Simulation summary

1. Ni7Sb (Fm-3m): PBEsol crystallographic density Dx 9.671 g cm⁻³, mean nearest-neighbour distance 2.529 Å, unit-cell edge length a 7.152 Å, mean distance d_avg of the 12 nearest atoms from the Sb site 2.529 Å
2. CuAu3Co (C2/c): PBEsol (remark: not the ground state) crystallographic density Dx 16.12 g cm⁻³, mean nearest-neighbour distance 2.645 Å, unit-cell edge length a 4.506 Å, lattice parameter b 14.69 Å, cell length c 4.507 Å, β (conventional cell) 99.94 degrees
3. BiSrCsBr6 (P-31c), on the lattice of CsCaBiBr6: PBEsol hole conductivity effective mass (directional harmonic mean) 4.960 m₀
4. Fe2Pt3Ni2 (I4mm): PET-OMat-S (machine-learned potential) lowest optical-branch frequency at the BZ center (negative for an imaginary mode) 57.33 cm-1
5. Sn6BiPt (R-3): PBEsol electronic DOS in a window of about ±0.2 eV centered on the Fermi energy 0.475 states/eV per atom
6. Zn4AuCdMg2 (Pm): PET-MAD-S 1.6 (machine-learned potential) bulk modulus B 74 GPa
7. Zn3Sc2Hf (P4/mmm): PET-OMat-S (machine-learned potential) elastic constant C44 67.20 GPa, Poisson's ratio (Hill) 0.289, longitudinal acoustic velocity (polycrystalline average) 4.525 km/s, aggregate shear-wave velocity VS 2.465 km/s, Debye temperature derived from elastic moduli 309.3 K
8. ZnP2 (R3m), on the lattice of HgP2: HSE06 calculated lowest direct bandgap 0.950 eV [measured: unstrained ZnP2 (P41212): smallest direct gap = 2.46 eV (optical spectra)]
9. TeAsI (P21/m), +2.4% biaxial strain in the (100) plane: evGW@r2SCAN calculated lowest direct bandgap 1.420 eV
10. Si2H7N3O2 (P-1): HSE06+D3(BJ) cell volume per atom 10.6 Å³/atom
11. VBaO3 (Pm-3m): SCAN calculated band gap 0.00 eV
12. Rh4Co4W (Cm), +1% biaxial strain in the (100) plane: HSE06 calculated band gap 0.00 eV
13. Ni2CuAuS8 (C2/m): rev-vdW-DF2 ΔHf -0.28 eV atom⁻¹
14. SnNi4SiO8 (F-43m), spins up-up-down-down: LDA calculated lowest direct bandgap 0.402 eV
15. VCo5Al2 (R-3m): PBEsol (remark: doubtful) crystallographic density Dx 7.412 g cm⁻³, mean nearest-neighbour distance 2.423 Å, unit-cell edge length a 3.985 Å, cell length c 19.52 Å, mean distance d_avg of the 8 nearest atoms from the Co site 2.444 Å
16. PbCu4SiS4Se2 (Cm), -2.4% biaxial strain in the (001) plane: r2SCAN+SOC electronic DOS in a window of about ±0.4 eV centered on the Fermi energy 0.314 states/eV per atom
17. LiFeBr2I2 (C2), +1.5% biaxial strain in the (001) plane: PBEsol highest spin moment of any atom 3.572 Bohr magnetons, E_strained − E_unstrained 0.665 meV per atom, half-trace of the in-plane stress tensor (compression negative) 0.203 GPa
18. CaCu4In (F-43m), +1% biaxial strain in the (110) plane: r2SCAN crystallographic density Dx 7.204 g cm⁻³, mean nearest-neighbour distance 2.674 Å, shortest In–neighbor distance in the first coordination shell 2.964 Å, distance from In to its farthest first-shell neighbor 3.138 Å, out-of-plane strain normal to (110) -0.805 %
19. Mn3Sn (P63/mmc): HISS calculated band gap 0.00 eV
20. Co4Pd3Ni3 (P3m1): PBEsol cell volume per atom 11.9 Å³/atom
21. Cd7STe6 (R3m), +1% biaxial strain in the (0001) plane, other dimensions held: PBEsol E_strained − E_unstrained 1.562 meV per atom, half-trace of the in-plane stress tensor (compression negative) 0.944 GPa
22. Ge (P43212), +1.5% biaxial strain in the (100) plane: HSE06 calculated lowest direct bandgap 0.888 eV, median ħω of optical transitions 2.871 eV, E_strained − E_unstrained 3.755 meV per atom, half-trace of the in-plane stress tensor (compression negative) 2.039 GPa
23. PdAuCu2In8 (I4/mmm): PBEsol ΔHf -0.18 eV atom⁻¹
24. MnFePt2Ni2 (P2): PBEsol electronic DOS in a window of about ±0.4 eV centered on the Fermi energy 1.321 states/eV per atom, highest spin moment of any atom 2.910 Bohr magnetons